Calculated properties

Crystal  Space group  Case  Method  Remark  Result  experiment
Re2Nb2Se5Te3  No. 156  at the lattice parameters of Pt2Re2Se5Te3  rev-vdW-DF2  doubtful  largest atomic spin magnetic moment 0.380 μ_B  -
2H delafossite copper gallium oxide  -  -  GGA-PBEsol  without LO-TO splitting  highest-frequency Γ mode without LO–TO splitting 749 cm^-1  CuGaO2 (rhombohedral delafossite, R-3m): highest zone-centre phonon = 729 cm⁻¹ (Raman spectroscopy)
BaSiP2O8  No. 12  -  GGA-PBEsol  -  average electron effective mass 0.50 m₀  -
Be2ZnS2Se  Cmc21  -  GGA-PBEsol  -  ΔH_f -0.91 eV/atom  -